Computed values

With DFT-PBE, we obtain for B2Rh2Y [I4/mmm] a mean atomic volume of 13.8 Å³/atom.

Calculations on CdGeP2S6 [P3] with r2SCAN+D4 yield a mean atomic volume of 22.1 Å³/atom.

With r2SCAN+rVV10 with independent particles and HSE06's gap, where absorption reaches 1 per μm, we obtain for indium sulfide bromide [Pmmn] an absorption onset (α = 1 μm⁻¹) of 3.21 eV.

Calculations on niobium monohydride [I-4m2] with DFT-PBEsol yield an electrical resistivity due to phonon scattering at room temperature along the least resistive direction of 8.43 μΩ cm, a maximum-to-minimum directional resistivity ratio of 1.52, a phonon contribution to the electrical resistivity at 77 K (Ziman formula) of 1.25 μΩ cm, a phonon-limited temperature coefficient of resistivity α (300 K) of 0.38 % per K, a Drude transport lifetime τtr at room temperature of 16.2 fs and a Drude plasma frequency ωp from PBEsol of 5.63 eV.

Calculations on Cl10NiSc6 [P-1] with DFT-HSE06 yield a calculated Eg of 1.04 eV.

Calculations on cristobalite-like germanium diselenide [I-42d] with r2SCAN+D4 yield a calculated density of 4.68 g/cm3 and a signed distance to the hull of all other phases (positive above) of -33 meV per atom. In the lab, GeSe2 (orthorhombic) shows a density of 4.345 g/cm³.

Calculations on AsO5Ta [P21/c] with r2SCAN, of the electrons alone, at long wavelengths yield an optical index n of 1.904 and a Δn of 0.065.

With DFT-r2SCAN, we obtain for AgF4K2Tl [P4/mmm] a mean atomic volume of 18.4 Å³/atom.

With DFT-HSE06, we obtain for ordered CuGaTe1.5S0.5 [Fmm2] a calculated Eg of 0.65 eV.

With PBEsol, Reuss's bound at 300 K, we obtain for LaB2C2 [P4/mbm] a PBEsol Reuss bulk modulus KR at room temperature of 152.6 GPa.

Calculations on Ag2BaS2 [I41/amd] with DFT-r2SCAN yield a mean atomic volume of 26.8 Å³/atom. Experiment gives Ag2BaS2 (P-3m1) a volume of 23.97 Å³/atom (diffraction).

Calculations on Li5Hg3 [P63/mcm] with DFT-PBEsol yield a calculated density of 7.21 g/cm3 and a total density of states (TDOS) at EF of 0.40 per eV per atom.

Calculations on cubic zirconium oxysulfide with rev-vdW-DF2 yield a mean atomic volume of 15.5 Å³/atom. Experiment gives it a volume of 15.40 Å³/atom (diffraction).

Calculations on Sc2Zr12Ni10Cu41 [P-6] with DFT-r2SCAN yield a bulk modulus K of 154 GPa.

Calculations on Ruddlesden–Popper Cl2Cs2I2Pb with r2SCAN+rVV10 yield a calculated density of 4.41 g/cm3, a signed distance to the hull of all other phases (positive above) of -7 meV per atom and a cohesive energy of 3.14 eV atom⁻¹.

Calculations on Sr3Sn2GeTe6 [Pm] with rev-vdW-DF2 yield a formation energy per atom of -0.98 eV atom⁻¹.

With DFT-r2SCAN, we obtain for F3O3ScW [R3] a calculated min. direct gap of 4.25 eV.

With DFT-r2SCAN, we obtain for cubic spinel zinc germanate [Fd-3m] a mean atomic volume of 10.3 Å³/atom. In experiments on Zn2GeO4 (R-3), the volume is 13.41 Å³/atom (diffraction).

With DD-r2SCANH with spin-orbit coupling, we obtain for LiNaO2Zn [C2/m] a calculated Eg of 4.98 eV.

Calculations on MoSb2Zr3 [P-4m2] with a learned potential, on a structure that the potential relaxed and DFT didn't yield a volume of the MLFF-optimized structure without DFT optimization of 20.83 Å³/atom, a formation energy from a machine-learning potential on its own relaxed structure without DFT relaxation of -0.609 eV atom⁻¹ and a ΔE_MLIP vs. competing phases (MLIP-relaxed, not DFT-relaxed) of 87 meV per atom.

Calculations on Si4CH3Cl [P3] with HSE06+D3 yield a calculated min. direct gap of 2.42 eV, a calculated density of 1.95 g/cm3 and a signed distance to the hull of all other phases (positive above) of 68 meV per atom.

Calculations on cadmium indium selenide [I-42m] with r2SCAN+rVV10 yield an average electron effective mass of 0.14 m_0. In experiments on CdIn2Se4 (phase not stated), the electron mass is 0.15 m_e.

Calculations on Bi2Cs2GeTe5 [R3m] with r2SCAN+rVV10 yield a magnetization M of 0.00 μB per atom.

With DFT-PBEsol, we obtain for AgPPd5 [P4/mmm] a bulk resistivity at room temperature of 9.4 μΩ cm.

Calculations on Li2MgIr [P-43m] with DFT-r2SCAN yield a mean atomic volume of 14.6 Å³/atom.

Calculations on Cs2MgHfO4 [I-4] with DFT-r2SCAN yield a formation energy per atom of -2.70 eV atom⁻¹.

Calculations on CsTlI3 [Cm] with r2SCAN+rVV10 yield a mean atomic volume of 47.1 Å³/atom.

Calculations on Cu4PoRbS2 [P4mm] with DFT-r2SCAN yield a magnetization M of 0.00 μB per atom.

With DFT-r2SCAN, we obtain for CrMnN2 [P4/mmm] a formation energy per atom of -0.72 eV atom⁻¹.

Calculations on LiRb2Sb2Sc [P-4m2] (temperature: 300) with PET-MAD, anharmonic (SCPH), static frequency at 300 K, on a structure that the potential relaxed and DFT didn't yield a static frequency of the lowest Γ-point optical phonon at room temperature from SCPH with a machine-learned potential of 62 cm-1.

Calculations on strontium selenogallate [I422] with r2SCAN+rVV10 yield a static εr of 10.4.

With DFT-PBEsol, we obtain for B2 FeRh [Pm-3m] a mean atomic volume of 12.8 Å³/atom. Experimentally, it has a volume of 13.41 Å³/atom (diffraction).